Computed values

tetragonal Hf2CN in P4/nmm, No. 129 was studied in r2SCAN, where its average volume per atom equals 12.1 Å³/atom.
Within HSE06, cubic ZnNiP in F-43m, No. 216 (remark: doubtful: it includes the strain energy of another functional's geometry) is found to have a formation energy from the elements of -0.18 eV/atom.
Pb3SnS4 in C2/m was studied in PBEsol (remark: without LO-TO splitting), where its ω_max(Γ) equals 232 1/cm.
Within PBEsol, tetragonal InGa2P3 in I-4m2, No. 119 (biaxial ε_∥ = +3%, (001) plane) is found to have an energy relative to the unstrained structure of 13.00 meV/atom and an average in-plane stress (tensile positive) of 3.216 GPa.
Within HSE06, orthorhombic Ti5Cu in Cmmm, No. 65 is found to have an electronic density of states near the Fermi level (within about 0.2 eV) of 0.780 states/eV per atom.
Within MACE-MPA-0 (machine-learned potential), orthorhombic PtCu2Al3 in Cmmm, No. 65 is found to have an average volume per atom of 13.7 Å³/atom.
cubic SbRh3 in Pm-3m, No. 221 was studied in SCAN, where its average volume per atom equals 15.0 Å³/atom.
Mg2Mn2S3Se in R3m was studied in PBEsol (remark: not the ground state), where its reciprocal of the direction-averaged inverse hole effective mass equals 0.410 mₑ.
GaGe2Bi in I-42d was studied in N12, where its average volume per atom equals 27.6 Å³/atom.
Within r2SCAN+rVV10, BaNiGa in P-6m2 is found to have a formation energy from the elements of -0.22 eV/atom.
cubic ordered Na0.5Li1.5O in Pn-3m, No. 224 was studied in LDA (remark: doubtful: the cell and its end members may not have kept one structure), where its energy of mixing ΔE_mix (reference states: Li2O and Na2O, both in space group Fm-3m) equals 135.5 meV/atom.
GeAlSbSe in P3m1 was studied in HSE06+D3(BJ), where its average volume per atom equals 25.9 Å³/atom.
MgZn5 in P-62m was studied in r2SCAN (remark: doubtful), where its computed band gap equals 0.00 eV. In experiments on MgZn5 (phase not stated), the band gap is 0 eV (metallic, no gap).
BaLaHf2O6 in P4/mmm was studied in HSE06, where its computed band gap equals 0.00 eV.
Within DD-r2SCANH, rhombohedral BaSrNF in R3m, No. 160 is found to have a computed band gap of 3.36 eV.
monoclinic ordered K0.5Na0.5CuTe0.75Se0.25 in Cm, No. 8 was studied in PBEsol, where its isotropic aggregate V_S equals 2.113 km s⁻¹ and its θ_D from elastic constants equals 240.4 K.
Within HSE06, HgTe in F-43m (-1.5% biaxial strain in the (001) plane) is found to have a computed band gap of 0.00 eV. Measurements on unstrained HgTe (F-43m) find a band gap of 0 eV (a semimetal, at an unstated temperature).
trigonal ordered Sn1.5Si1.5Pb in P3m1, No. 156 was studied in r2SCAN (remark: without LO-TO splitting), where its ω_max(Γ) equals 329 1/cm.
Within PET-MAD-S 1.6 (machine-learned potential), orthorhombic ordered Sn0.5Ge0.5O2 in Pnc2, No. 30 is found to have an average κ_L at room temperature of 12.39 W m⁻¹ K⁻¹ and a Tr(κ_L)/3 at room temperature with zero isotopic mass variance of 12.66 W m⁻¹ K⁻¹.
rhombohedral Sc6TaO12 in R-3, No. 148 was studied in PBEsol, where its compression modulus equals 169 GPa.
Within r2SCAN, cubic ordered BaHf0.5Zr0.5O3 in Fm-3m, No. 225 (under 5 GPa pressure) is found to have a computed direct gap E_g,dir of 3.982 eV.
tetragonal RuNiSi2 in P4mm, No. 99 was studied in PBEsol, where its bare c-axis plasma frequency ω_p,c equals 3.802 eV, its direction-averaged resistivity scaling figure of merit (ρ_0λ) equals 18.33 10⁻¹⁶ Ω m², its basal-plane ρλ equals 21.33 10⁻¹⁶ Ω m², its ρλ along the c-axis equals 14.30 10⁻¹⁶ Ω m² and its VRH Poisson's ratio equals 0.322.
Within HSE06, Bi2SiO5 in Cmc21 (-1.5% biaxial strain in the (100) plane) is found to have a computed direct gap E_g,dir of 4.211 eV.
rhombohedral Mo4SnPb3O16 in R3, No. 146 was studied in PBEsol (remark: doubtful), where its average electron effective mass equals 2.97 mₑ.